crystal  space group  functional  formation energy [eV per atom]  experiment
AuBe5-type ZrNi5  F-43m  PBE0  -0.32  formation enthalpy = -210 kJ/mol, or -0.362 eV per atom
vacancy-ordered double perovskite cesium tellurium bromide  Fm$\bar{3}$m  BLYP  -1.11  -
rutile-type chromium dioxide  -  PBE+D3  -1.92  formation enthalpy = -596.6 kJ/mol (298 K)
cubic potassium niobate  -  r2SCAN+D3  -2.80  KNbO3 (orthorhombic perovskite, Amm2): formation enthalpy = -1336 kJ/mol (powder, 298 K, oxide melt solution calorimetry with thermochemical cycle)
gadolinium nitride (GdN)  Fm$\bar{3}$m  PBE0  -1.61  formation enthalpy = -331 kJ/mol (rock salt)
GdPd$_{3}$  Pm$\bar{3}$m  rVV10  -0.86  formation enthalpy = -319 kJ/mol (powder, direct synthesis calorimetry)
orthorhombic silicon disulfide  -  PET-MAD (a learned potential that was trained on r2SCAN), at its own relaxed structure and not DFT's  -0.75  formation enthalpy = -250.6 kJ/mol, or -0.8658 eV/atom (298 K)
thulium phosphate (TmPO$_{4}$)  I4$_{1}$/amd  optB88-vdW  -3.26  formation enthalpy = -1965 kJ/mol (powder, 298.15 K, oxide-melt solution calorimetry)